Calculated properties

ThCr2Si2-type Cu2BaS2 by vdW-DF-cx -> lowest optical phonon at the zone centre (negative if imaginary) 84.20 cm⁻¹
BeOsSi (I4mm) by PBEsol (remark: without LO-TO splitting) -> highest zone-center phonon 581 cm⁻¹
VAu2 (P6/mmm) by r2SCAN (remark: not the ground state; doubtful) -> volume 16 Å³ per atom; vs experiment: VAu2 (Cmcm): volume 15.93 Å³/atom (diffraction)
SnRh10Ge5 (Pm), (001)-plane biaxial strain: -1.5% by r2SCAN -> density of states within about 0.4 eV of the Fermi level 0.508 states/eV per atom, energy relative to the unstrained cell 5.308 meV/atom, mean in-plane stress, positive in tension -3.878 GPa
Ti2Nb4Ni9 (Cm) by r2SCAN+rVV10 -> density of states within about 0.4 eV of the Fermi level 0.901 states/eV per atom
CBrN (I4mm) by r2SCAN+D3(BJ) -> electron effective mass 0.74 electron masses
TlCuCs2F6 (Fm-3m), at the lattice parameters of Rb2CuTlF6 by r2SCAN -> magnetic moment 0.1 μB per atom
TlAuI4 (C2/m), under 0.5 GPa by HSE06 -> computed band gap 1.1 eV
Eu2H3Br (P-3m1) by SevenNet-0 (machine-learned potential) -> formation energy -1.0 eV per atom
AgCr2S4 (Fd-3m), ferromagnetic alignment by LDA (VWN) -> largest spin moment on one atom 2.511 μB
C6F4I2 (P2_1/c), (001)-plane biaxial strain: +2% by rVV10 -> electron effective mass 0.63 electron masses
C6H5FN2S2 (P2_1/c) by r2SCAN+D3(BJ) -> volume 11 Å³ per atom
Sn2AgSe3 (Immm), (001)-plane biaxial strain: -1% by SevenNet-0 (machine-learned potential) -> energy relative to the unstrained cell 1.238 meV/atom, mean in-plane stress, positive in tension -0.796 GPa
ScY4Sb5 (I4/m) by r2SCAN -> density of states within about 0.2 eV of the Fermi level 0.122 states/eV per atom
Al2In3BP6 (P3m1) by HSEsol -> computed smallest direct gap 0.584 eV
Mo2BaO4 (Imma) by PBEsol -> density 6.904 g/cm³, mean distance to the nearest neighbour 2.163 Å, lattice constant a 7.080 Å, lattice constant b 7.082 Å, lattice constant c 7.545 Å, mean distance from the Ba site to its 4 nearest neighbours 2.477 Å
Sc2MgSiSe6 (R-3) by SevenNet-0 (machine-learned potential) (remark: without LO-TO splitting) -> highest zone-center phonon 294 cm⁻¹
Pb2Cd2SnSe5 (R3m), R3m order with 25% unlike pairs by HSE06 -> computed band gap 0.8 eV
CoNiAg14 (Cmmm) by HSE06 (remark: doubtful: it includes the strain energy of another functional's geometry) -> formation energy 0.1 eV per atom
Al3In3P4As2 (P3m1) by HSE06 -> computed band gap 1.8 eV
C3H5N9 (P-1), (001)-plane biaxial strain: -1.5% by r2SCAN+D3(BJ) -> energy relative to the unstrained cell 0.671 meV/atom, mean in-plane stress, positive in tension -0.842 GPa
Ge2C3 (R3m), under 2 GPa by PBEsol -> density of states within about 0.2 eV of the Fermi level 0.143 states/eV per atom
InYSe3 (R3m) by rev-vdW-DF2 (remark: without LO-TO splitting) -> highest zone-center phonon 235 cm⁻¹
Co2Cu2Ru3 (C2/m) by MACE-MPA-0 (machine-learned potential) -> shear modulus (Hill average) 96.67 GPa, Young's modulus (Hill average) 252.1 GPa, Poisson's ratio (Hill average) 0.304, longitudinal speed of sound in a polycrystal 5.772 km/s, transverse speed of sound in a polycrystal 3.063 km/s, elastic Debye temperature 437.7 K
Cd3ZnTe2Se2 (Cm), P1 order with 50% unlike pairs by Stillinger-Weber (force field) -> transverse speed of sound in a polycrystal 2.099 km/s, elastic Debye temperature 226.1 K
CuAlS2 (Pmn21) by SevenNet-0 (machine-learned potential) -> shear modulus (Hill average) 19.72 GPa, Young's modulus (Hill average) 50.59 GPa, Poisson's ratio (Hill average) 0.283, longitudinal speed of sound in a polycrystal 4.482 km/s, transverse speed of sound in a polycrystal 2.467 km/s, elastic Debye temperature 302.5 K
HfZrSn2S8 (P2/m), +2.25% shear strain between [100] and [010] by SCAN+rVV10 -> energy relative to the unstrained cell 1.661 meV/atom, shear stress 1.013 GPa
NiCoAs (Pnma) by LDA (remark: doubtful: it includes the strain energy of another functional's geometry) -> energy relative to the P-62m structure -58.10 meV/atom
AgLiSi2 (P-6m2) by optPBE-vdW -> volume 32 Å³ per atom
InGa2AlSb4 (Aem2) by r2SCAN -> onset of strong absorption (10 per μm) 1.678 eV, reflectance at 589 nm 43.55 %, refractive index at 589 nm 4.403, extinction coefficient at 589 nm 1.417, refractive index at 193 nm 0.758, extinction coefficient at 193 nm 2.256
SnH2F2 (C2/c), at 2 GPa by HSE06+D3 (remark: doubtful: it relaxed to a cell whose proportions differ from the given one's by over 8%) -> volume 12 Å³ per atom
ZnPt4Hf2Mg (R-3m) by OFR2 -> density of states within about 0.2 eV of the Fermi level 0.486 states/eV per atom